{"compound": "trigonal ZrSn2O6", "space_group": "P-31m", "method": "rigid-ion Morse (force field)", "volume [Å³/atom]": 12.1}
{"compound": "rhombohedral CsRb2RhF6", "space_group": "R-3", "method": "HSE", "computed band gap [eV]": 4.72}
{"compound": "monoclinic Sc2InAlN4", "space_group": "P2/m", "method": "SG4", "electron effective mass [m_e]": 0.48}
{"compound": "In2Ga2PSbN2", "space_group": "Pm", "method": "HSE", "volume [Å³/atom]": 19.2}
{"compound": "rhombohedral ordered HgS0.5Te0.5", "space_group": "R3m", "method": "r²SCAN", "lattice constant a [Å]": 4.420, "lattice constant c [Å]": 43.40, "density [g/cm³]": 7.610, "mean distance to the nearest neighbour [Å]": 2.660}
{"compound": "CaZn3S4", "space_group": "Amm2", "method": "r2SCAN+D3(BJ)", "remark": "doubtful: it includes the strain energy of another functional's geometry", "formation energy [eV/atom]": -1.23}
{"compound": "tetragonal Hf2WPd", "space_group": "P4/mmm", "method": "HSE", "formation energy [eV/atom]": -0.37}
{"compound": "rhombohedral Cs2Na2HgSb2", "space_group": "R-3m", "system": "keeping the Cs2Na2HgAs2 lattice", "method": "DD-PBE0", "computed smallest direct gap [eV]": 1.926}
{"compound": "tetragonal PdCuZnAl", "space_group": "P4mm", "method": "GGA-PBEsol", "lowest optical phonon at the zone centre (negative if imaginary) [cm⁻¹]": 122.9, "resistivity from phonons at 300 K (in the basal plane) [μΩ cm]": 6.620, "resistivity from phonons at 300 K (along c) [μΩ cm]": 7.603, "electron-phonon coupling constant λ": 0.356, "electrons' mean free path at 300 K [nm]": 13.64}
{"compound": "tetragonal ScRh2PtB", "space_group": "P4/mmm", "method": "GGA-PBEsol", "volume [Å³/atom]": 13.8}
{"compound": "monoclinic FeAsSe", "space_group": "P2_1/c", "method": "HSE", "lattice constant a [Å]": 5.845, "lattice constant b [Å]": 5.839, "lattice constant c [Å]": 5.887, "density [g/cm³]": 7.545, "mean distance to the nearest neighbour [Å]": 2.321, "β of the conventional cell [°]": 113.2, "experiment": "a = 5.959, b = 5.875, c = 5.998 Å (synchrotron powder X-ray diffraction, on the paper's own axes), density 7.24 g/cm³ (arsenopyrite type, 298 K, X-ray density)"}
{"compound": "NbVCu8", "space_group": "Cmmm", "method": "HSE", "formation energy [eV/atom]": 0.08}
{"compound": "Zr2S", "space_group": "P63/mmc", "system": "+1.5% uniaxial strain along [0001], other dimensions held", "method": "HSE", "lowest optical phonon at the zone centre (negative if imaginary) [cm⁻¹]": 86.90}
{"compound": "hexagonal V4InSnC2", "space_group": "P-6m2", "method": "r²SCAN", "formation energy [eV/atom]": -0.43}
{"compound": "cubic TiTaWPt", "space_group": "F-43m", "method": "HSE", "lowest optical phonon at the zone centre (negative if imaginary) [cm⁻¹]": 144.0}
{"compound": "cubic TiTaNb2", "space_group": "Fm-3m", "method": "GGA-PBEsol", "elastic constant C44 [GPa]": 23.12, "Poisson's ratio (Hill average)": 0.424, "longitudinal speed of sound in a polycrystal [km/s]": 4.532, "transverse speed of sound in a polycrystal [km/s]": 1.644, "elastic Debye temperature [K]": 215.3}
{"compound": "Fe2CoPtNi2", "space_group": "P4mm", "method": "GGA-PBEsol", "magnetic moment [μB/atom]": 1.43}
{"compound": "tetragonal Sc3TiCu4", "space_group": "P4/mmm", "method": "r²SCAN", "density [g/cm³]": 5.576, "mean distance to the nearest neighbour [Å]": 2.741, "lattice constant a [Å]": 3.194, "lattice constant c [Å]": 12.75, "mean distance from the Cu site to its first shell of neighbours [Å]": 2.934}
{"compound": "tetragonal TaIn2", "space_group": "P4/mmm", "method": "HSE03", "volume [Å³/atom]": 21.5}
{"compound": "rhombohedral Ba3ZnO4", "space_group": "R-3c", "method": "GGA-PBEsol", "volume [Å³/atom]": 18.1}
{"compound": "cubic Mg2GeS4", "space_group": "Fd-3m", "method": "r²SCAN", "formation energy [eV/atom]": -1.08}
{"compound": "tetragonal TaNb3W2Mo2", "space_group": "I4mm", "method": "HSE", "formation energy [eV/atom]": -0.11}
{"compound": "tetragonal Sr2TiNbO6", "space_group": "I4/m", "method": "LDA", "density of states within about 0.2 eV of the Fermi level [states/eV per atom]": 0.206}
{"compound": "monoclinic ordered ZnS0.6Se0.4", "space_group": "Cm", "method": "PBE0", "computed band gap [eV]": 3.41}
{"compound": "tetragonal Li3CuCl4", "space_group": "I-42m", "method": "GGA-PBEsol", "elastic constant C33 [GPa]": 37.32, "elastic constant C44 [GPa]": 13.03, "Poisson's ratio (Hill average)": 0.370, "longitudinal speed of sound in a polycrystal [km/s]": 4.213, "transverse speed of sound in a polycrystal [km/s]": 1.914, "elastic Debye temperature [K]": 238.0}
{"compound": "trigonal PbZnSSe", "space_group": "P3m1", "method": "PET-OMAD-S (machine-learned potential)", "bulk modulus [GPa]": 50}
{"compound": "CGe2Si2", "space_group": "R3m", "method": "GGA-PBEsol", "density of states within about 0.2 eV of the Fermi level [states/eV per atom]": 0.168, "shear modulus (Hill average) [GPa]": 45.82, "Young's modulus (Hill average) [GPa]": 117.6, "elastic constant C11 [GPa]": 124.9, "elastic constant C12 [GPa]": 45.52, "elastic constant C13 [GPa]": 71.01}
{"compound": "monoclinic MgPbCdO2ICl", "space_group": "Cm", "method": "MS-B86bl", "remark": "doubtful", "hole mass (harmonic mean over directions) [m_e]": 2.009}
{"compound": "rhombohedral LiYSe2", "space_group": "R3m", "method": "WC", "hole mass (harmonic mean over directions) [m_e]": 0.472}
{"compound": "hexagonal Ag3Si", "space_group": "P6_3/mmc", "method": "HSE", "computed band gap [eV]": 0.00}
{"compound": "monoclinic LiLu2RuO6", "space_group": "P2_1/c", "method": "HISS", "computed band gap [eV]": 3.21}
{"compound": "tetragonal SrPdRhGe2", "space_group": "I-4m2", "method": "LAK", "computed band gap [eV]": 0.00}